Calculated properties

orthorhombic CsSnBr3; r2SCAN; volume 39.1 Å³ per atom
BaSrPrSbO6 in F-43m, cubic; r2SCAN; volume 15.8 Å³ per atom
barium scandium indium nitride Ba3ScInN4 in P-1, triclinic; r2SCAN; volume 24.4 Å³ per atom
titanium manganese carbide Ti15MnC8 in R3m, rhombohedral; r2SCAN; volume 13.2 Å³ per atom
technetium manganese boride TcMn2B in I-4, tetragonal; r2SCAN; volume 11.1 Å³ per atom
lanthanum magnesium platinum selenide La2MgPtSe5 in P2_1/c, monoclinic; r2SCAN; volume 25.9 Å³ per atom
strontium lanthanum cobalt oxide Sr2LaCoO5 in C2, monoclinic; r2SCAN+U; volume 14.4 Å³ per atom
rubidium niobium oxide RbNbO3 in Cc, monoclinic; r2SCAN; volume 15.5 Å³ per atom [experiment: RbNbO3 (P-1): volume = 17.24 Å³/atom (diffraction)]
Tl2NiGeO5 in C2/m, monoclinic; r2SCAN+U; volume 13.7 Å³ per atom
aluminum carbide Al3C2 in P-3m1, trigonal; r2SCAN; volume 11.9 Å³ per atom
Au3GaO4 in P-1; r2SCAN; volume 13.5 Å³ per atom
LaFeGa4Ge2 in P4/mmm; r2SCAN; volume 18.7 Å³ per atom
B5C36N5 in Cm; r2SCAN; volume 9.2 Å³ per atom
MnCoIr2 in P4/mmm; r2SCAN; volume 13.1 Å³ per atom
titanium niobium telluride Ti2Nb3Te4 in C2/m, monoclinic, treated as non-magnetic; r2SCAN; volume 21.9 Å³ per atom
Sc-Sn-Bi compound ScSn3Bi5 in P3m1, trigonal; r2SCAN+rVV10; volume 33.7 Å³ per atom
CrOsO4 in P21212; r2SCAN; volume 10.2 Å³ per atom
iron fluoride FeF3 in Pnma, orthorhombic; r2SCAN+U; volume 10.7 Å³ per atom [experiment: FeF3 (R-3c): volume = 12.98 Å³/atom (diffraction)]
Zn3GeO5 in P21; r2SCAN; volume 12.9 Å³ per atom
titanium vanadium telluride Ti4VTe4 in I4/m, tetragonal; r2SCAN+rVV10; volume 21.1 Å³ per atom
calcium nickel molybdenum oxide CaNiMoO6 in P312, trigonal; r2SCAN+U; volume 12.0 Å³ per atom
NiTi2S4 in C2/m; r2SCAN; volume 16.3 Å³ per atom
strontium hafnium oxide Sr3HfO5 in Pmc2_1, orthorhombic; r2SCAN; volume 16.0 Å³ per atom
aluminum titanium oxide Al2TiO5 in C2/c, monoclinic, treated as non-magnetic; r2SCAN; volume 9.2 Å³ per atom
Ge2Sb4Se3 in P-3m1, trigonal; r2SCAN+D4; volume 28.4 Å³ per atom
V-Mn-Zn compound V5Mn2Zn3 in Pmmm, orthorhombic; r2SCAN; volume 13.7 Å³ per atom
lanthanum yttrium iridium oxide LaYIrO5 in C2/m, monoclinic; HSE06; volume 14.2 Å³ per atom
Ni2Cu9P4 in I4/m, no spin; r2SCAN+rVV10; volume 13.0 Å³ per atom
Ba3Fe2B4C4AsP in Aea2, orthorhombic; r2SCAN; volume 15.5 Å³ per atom
strontium copper fluoride SrCu2F6 in Fmmm, orthorhombic; r2SCAN; volume 13.5 Å³ per atom
SiCO4 in I-4m2, tetragonal; r2SCAN+rVV10; volume 11.9 Å³ per atom
Au2Ti2O5 in C2/m, no spin; r2SCAN+U; volume 13.0 Å³ per atom